Computed values

ordered CdS0.875Se0.125 [P3m1, No. 156] by PET-OMAD-S (machine-learned potential) → V/N 25.1 Å³/atom
FePt2Ni9 [P4/mmm, No. 123], +2% biaxial strain in the (110) plane by DFT-PBEsol → V/N 11.6 Å³/atom
MgZrO3 [P4mm] by PBE+D3(BJ) → V/N 14.2 Å³/atom
rock-salt columbium carbide [Fm-3m, No. 225] by DFT-PBE → V/N 11.3 Å³/atom [lab value: volume 11.16 Å³/atom (diffraction)]
wurtzite indium mononitride [P63mc, No. 186] by LAK → V/N 16.2 Å³/atom [lab value: volume 15.39 Å³/atom (diffraction)]
GeSiN2O [Cc, No. 9], +3% biaxial strain in the (001) plane by DFT-PBE → V/N 13.8 Å³/atom
tantalum tetratelluride (TaTe4) [P4/mcc, No. 124] by DFT-PBE → V/N 31.1 Å³/atom [lab value: TaTe4 (P4cc): volume 28.89 Å³/atom (diffraction)]
Rb3CrBr6 [I4/mmm, No. 139], at 2 GPa by DFT-PBEsol → V/N 35.2 Å³/atom
Li4HfCO6 [C2, No. 5], at 16 GPa by r2SCAN+SOC → V/N 8.9 Å³/atom
Ba2TiRuO6 [Pmm2, No. 25] by DFT (LDA) → V/N 12.2 Å³/atom
Sn2GePb [I212121] by DFT-PBEsol → V/N 33.0 Å³/atom
RbTl2Bi [Fm-3m, No. 225] by CHGNet 0.3.0 (machine-learned potential) → V/N 36.0 Å³/atom